DFT results

Q: What does DFT-HSE06 give for AlS in R-3m?
A: The theoretical band gap Eg is 2.49 eV.

Task: estimate the DFT-HSE06 result for KAg3Te2 in C2/m.
Answer: theoretical band gap Eg 0.89 eV

Task: estimate the DFT-HSE06 result for ErInTe2 in R-3m (remark: 4f levels left out).
Answer: theoretical band gap Eg 0.24 eV

Task: estimate the DFT-HSE06 result for CuIn3Al8Sb12 in P1.
Answer: theoretical band gap Eg 0.00 eV

Q: What does GW (G₀W₀@r²SCAN) give for Mg2TiSn(SO4)6 in R3 (start: r²SCAN)?
A: The theoretical band gap Eg is 5.76 eV.

Q: What does HSE06 with spin-orbit coupling give for LaTl2Bi2 in Cmcm?
A: The theoretical band gap Eg is 0.00 eV.

Q: What does HSEsol give for Pb15ZnTe16 in Im-3m?
A: The theoretical band gap Eg is 0.63 eV.

Task: estimate the DFT-HSE06 result for Bi2SiO5 in Cmc21.
Answer: theoretical band gap Eg 4.02 eV

Task: estimate the r²SCAN+rVV10 result for KSbSe2 in P-1.
Answer: theoretical band gap Eg 1.64 eV

Q: What does r²SCANh give for Ca3VN3 in Cmcm?
A: The theoretical band gap Eg is 1.80 eV.

Task: estimate the DD-RSH-CAM with spin-orbit coupling result for SrAlSiN3 in P21.
Answer: theoretical band gap Eg 5.43 eV

Q: What does DFT-r2SCAN give for Li2W2O7 in P-1?
A: The theoretical band gap Eg is 4.03 eV.
Measurements on it find an optical gap of 4.03 eV (powder, absorption onset in UV-Vis diffuse reflectance).